Computed values

hexagonal Ga2Sc3Na3N6 in P-6, +1.6% biaxial strain parallel to (0001), zero out-of-plane strain
functional: hybrid DFT (HSE06)
calculated Eg: 0.78 eV

rhombohedral Al7P5Sb2 in R3m
functional: DFT (r2SCAN)
cell volume per atom: 22.8 A^3/atom

NiO in R3m
functional: DFT (PBEsol)
cell volume per atom: 10.6 A^3/atom
expt.: NiO (Fm-3m): volume 9.08 Å³/atom (diffraction)

trigonal GaInP2 in P3m1, +1.5% biaxial strain parallel to (0001), zero out-of-plane strain
functional: hybrid DFT (HSE06)
calculated Eg: 1.29 eV
expt.: unstrained GaInP2 (alloy, F-43m): band gap 1.9 eV (295 K)

rhombohedral TiSHCl in R3m, fixed ZrSHCl cell
functional: rev-vdW-DF2
calculated smallest valence-to-conduction band gap at the same k-point: 0.956 eV

tetragonal CoTi5Si2 in P-4m2
functional: PET-OMat-S (machine-learned potential)
enthalpy of formation: -0.49 eV atom⁻¹

tetragonal Ge2TeSe in P4/mmm, -0.5% [110] uniaxial strain
functional: DFT-LDA
calculated Eg: 0.00 eV

orthorhombic Pd2BaO3 in Cmmm
functional: DFT (r2SCAN)
density of states within about 0.2 eV of the Fermi energy: 0.491 states/eV per atom

BePb3S4 in I-42m
functional: AM05
cell volume per atom: 28.4 A^3/atom

monoclinic Ag2BeGeSe4 in C2
functional: DFT (PBEsol)
calculated Eg: 0.57 eV

monoclinic Ti2HfSi3 in C2/c
functional: hybrid DFT (HSE06)
remark: doubtful: it includes the strain energy of another functional's geometry
relative energy vs. C2 ordering: 1.353 meV atom⁻¹

monoclinic C3BrN in P21/m
functional: PET-MAD-S 1.6+D3(BJ) (machine-learned potential)
remark: without LO-TO splitting
ω_max(Γ): 2299 cm-1

InCrO2 in C2/m
functional: MACE-MPA-0 (machine-learned potential)
cell volume per atom: 13.5 A^3/atom

orthorhombic AlIn7Sb8 in Amm2
functional: DFT (r2SCAN)
cell volume per atom: 34.4 A^3/atom

HfZrO2Se2 in Pmm2, at 2 GPa
functional: rSCAN
calculated Eg: 1.06 eV

monoclinic Ga5Ir2 in C2/c
functional: PET-OMat-S (machine-learned potential)
frequency of the lowest Γ-point optical mode (negative values denote imaginary frequencies): 43.88 cm-1

L12 Fe3Ga in Pm-3m, +1% uniaxial strain along [110]
functional: optB88-vdW+SOC
density of states within about 0.2 eV of the Fermi energy: 0.567 states/eV per atom
maximum spin magnetic moment on a single atom: 2.339 Bohr magnetons
largest absolute orbital contribution to an atom's magnetic moment: 0.063 Bohr magnetons
expt.: unstrained Fe3Ga (Fm-3m): ordered moment 1.7 μB (for Fe)

monoclinic Ga2SSeTe in Cm
functional: SevenNet-l3i5 (machine-learned potential)
enthalpy of formation: -0.49 eV atom⁻¹

BeHg2Se2Te in P3m1
functional: DFT (r2SCAN)
G_Hill: 18.83 GPa
VRH-averaged elastic modulus E: 50.39 GPa
c11: 75.13 GPa
c12: 34.83 GPa
c13: 37.12 GPa
c33: 104.4 GPa

tetragonal Pb2Ag2Y in I4/mmm
functional: BLYP
remark: doubtful: it relaxed to a cell whose proportions differ from the given one's by over 8%
cell volume per atom: 28.1 A^3/atom

orthorhombic AlMn3V2 in Cmmm
functional: DFT (r2SCAN)
remark: doubtful
density of states within about 0.2 eV of the Fermi energy: 0.341 states/eV per atom
spin polarization near EF: 58.29 %
maximum spin magnetic moment on a single atom: 3.145 Bohr magnetons

tetragonal InNi2U2 in P4/mbm, +2.4% isotropic strain within the (001) plane
functional: hybrid DFT (HSE06)
calculated Eg: 0.00 eV

tetragonal AlNi5Mn in P4/mmm
functional: PBEsol+DMFT
remark: not the ground state
long-time d-shell moment in the paramagnet (maximum over sites): 3.070 Bohr magnetons
largest instantaneous d-shell moment m_inst: 3.351 Bohr magnetons

orthorhombic CoCu in Pmma
functional: DFT (r2SCAN)
enthalpy of formation: 0.14 eV atom⁻¹